## molybdenum disilicide (P6222, hexagonal), on the lattice of CrSi2
SevenNet-l3i5 (machine-learned potential) results
remark: without LO-TO splitting
highest phonon wavenumber at q = 0 (without LO–TO splitting): 460 cm-1
measured: unstrained MoSi2 (I4/mmm): highest zone-centre phonon 440 cm⁻¹ (Raman scattering)

## alpha-Zr (P63/mmc), +2% uniaxial strain along [11-20], other dimensions held
GGA-PBE results
remark: without LO-TO splitting
highest phonon wavenumber at q = 0 (without LO–TO splitting): 142 cm-1

## zirconium diboride (P6/mmm, hexagonal), on the lattice of AlB2
PET-OMat-S (machine-learned potential) results
remark: without LO-TO splitting
highest phonon wavenumber at q = 0 (without LO–TO splitting): 954 cm-1

## Tl2ClI, two-dimensional structure
PET-OMAD-S (machine-learned potential) results
remark: without LO-TO splitting
highest phonon wavenumber at q = 0 (without LO–TO splitting): 145 cm-1

## GaAl2AsSb2 (Imm2, orthorhombic)
PET-OMat-S (machine-learned potential) results
remark: without LO-TO splitting
highest phonon wavenumber at q = 0 (without LO–TO splitting): 335 cm-1

## BaSr2Hf3O9 (P4/mmm, tetragonal)
MACE-MPA-0+D3(BJ) (machine-learned potential) results
remark: without LO-TO splitting
highest phonon wavenumber at q = 0 (without LO–TO splitting): 823 cm-1

## MgZnO2 (R3m), +2% biaxial strain in the (10-10) plane
GGA-PBE results
remark: without LO-TO splitting
highest phonon wavenumber at q = 0 (without LO–TO splitting): 511 cm-1

## BTO (Amm2, orthorhombic), +2% biaxial strain in the (100) plane
GGA-PBEsol results
remark: without LO-TO splitting
highest phonon wavenumber at q = 0 (without LO–TO splitting): 546 cm-1
measured: unstrained BaTiO3 (Amm2): highest zone-centre phonon 532 cm⁻¹ (Raman scattering)

## HfZrGeSiSe8 (I-4, tetragonal)
MACE-MPA-0 (machine-learned potential) results
remark: without LO-TO splitting
highest phonon wavenumber at q = 0 (without LO–TO splitting): 262 cm-1

## Pt2CuAl (P4/mmm, tetragonal)
DFT-LDA results
remark: without LO-TO splitting
highest phonon wavenumber at q = 0 (without LO–TO splitting): 273 cm-1

## lithium indium selenide (P-4m2, tetragonal)
GGA-PBEsol results
remark: without LO-TO splitting
highest phonon wavenumber at q = 0 (without LO–TO splitting): 356 cm-1

## Co4GaBi (P-6m2)
SevenNet-0 (machine-learned potential) results
remark: without LO-TO splitting
highest phonon wavenumber at q = 0 (without LO–TO splitting): 209 cm-1

## GaInY2N4 (P2/m)
MACE-MPA-0 (machine-learned potential) results
remark: without LO-TO splitting
highest phonon wavenumber at q = 0 (without LO–TO splitting): 543 cm-1

## AgPS2 (R-3, rhombohedral)
PET-MAD-S 1.6 (machine-learned potential) results
remark: without LO-TO splitting
highest phonon wavenumber at q = 0 (without LO–TO splitting): 469 cm-1

## 1T-palladium ditelluride, on the lattice of NiTe2
rev-vdW-DF2 results
remark: without LO-TO splitting
highest phonon wavenumber at q = 0 (without LO–TO splitting): 192 cm-1

## strontium digallide (P6/mmm, hexagonal), +0.8% uniaxial strain along [1-100]
GGA-PBEsol results
remark: without LO-TO splitting
highest phonon wavenumber at q = 0 (without LO–TO splitting): 224 cm-1

## B2 GaNi (Pm-3m, cubic)
RPBE results
remark: without LO-TO splitting
highest phonon wavenumber at q = 0 (without LO–TO splitting): 191 cm-1

## CsCl-type ruthenium monosilicide (Pm-3m, cubic)
r²SCAN results
remark: without LO-TO splitting
highest phonon wavenumber at q = 0 (without LO–TO splitting): 232 cm-1

## Fe3Sn (Fm-3m, cubic)
MACE-MPA-0 (machine-learned potential) results
remark: without LO-TO splitting
highest phonon wavenumber at q = 0 (without LO–TO splitting): 225 cm-1

## Na2LiInP2 (P-4m2, tetragonal)
GGA-PBE results
remark: without LO-TO splitting
highest phonon wavenumber at q = 0 (without LO–TO splitting): 360 cm-1

## WCoSi4 (P4/mmm, tetragonal)
SevenNet-0 (machine-learned potential) results
remark: without LO-TO splitting
highest phonon wavenumber at q = 0 (without LO–TO splitting): 396 cm-1

## K2NiO2 (I4/mmm, tetragonal), -3% biaxial strain in the (001) plane
PBE+U results
remark: without LO-TO splitting
highest phonon wavenumber at q = 0 (without LO–TO splitting): 785 cm-1

## Ga2NP (P-4m2, tetragonal)
r²SCAN results
remark: without LO-TO splitting
highest phonon wavenumber at q = 0 (without LO–TO splitting): 505 cm-1

## Ta2S5 (Cmmm)
GGA-PBE results
remark: without LO-TO splitting
highest phonon wavenumber at q = 0 (without LO–TO splitting): 407 cm-1

## mercury sulfide (P63mc, hexagonal), +1.5% biaxial strain in the (0001) plane
PET-MAD-S 1.6 (machine-learned potential) results
remark: without LO-TO splitting
highest phonon wavenumber at q = 0 (without LO–TO splitting): 269 cm-1
measured: unstrained HgS (P3121): highest zone-centre phonon 342 cm⁻¹ (Raman and infrared spectroscopy)

## Sn2GeSi (P-4m2, tetragonal)
r2SCAN+rVV10 results
remark: without LO-TO splitting
highest phonon wavenumber at q = 0 (without LO–TO splitting): 346 cm-1

## Ti2Mo2C3Si (P63/mmc, hexagonal)
SevenNet-0 (machine-learned potential) results
remark: without LO-TO splitting
highest phonon wavenumber at q = 0 (without LO–TO splitting): 583 cm-1

## alpha-quartz germania (P3221, trigonal), at 1.5 GPa
rigid-ion Morse (force field) results
remark: without LO-TO splitting
highest phonon wavenumber at q = 0 (without LO–TO splitting): 1033 cm-1
measured: GeO2 (P3121) at ambient pressure: highest zone-centre phonon 960 cm⁻¹ (Raman)

## GaAlO3 (R-3, rhombohedral)
MACE-MPA-0 (machine-learned potential) results
remark: without LO-TO splitting
highest phonon wavenumber at q = 0 (without LO–TO splitting): 689 cm-1

## GaAl2Sb3 (P3m1)
PET-OMAD-S (machine-learned potential) results
remark: without LO-TO splitting
highest phonon wavenumber at q = 0 (without LO–TO splitting): 322 cm-1

## B2CO (P3m1, trigonal)
rev-vdW-DF2 results
remark: without LO-TO splitting
highest phonon wavenumber at q = 0 (without LO–TO splitting): 1340 cm-1

## magnesium oxide (Fm-3m, cubic), +0.8% biaxial strain in the (001) plane
GGA-PBEsol results
remark: without LO-TO splitting
highest phonon wavenumber at q = 0 (without LO–TO splitting): 411 cm-1
measured: unstrained MgO (rocksalt, Fm-3m): highest zone-centre phonon 401 cm⁻¹ (powder, IR absorption)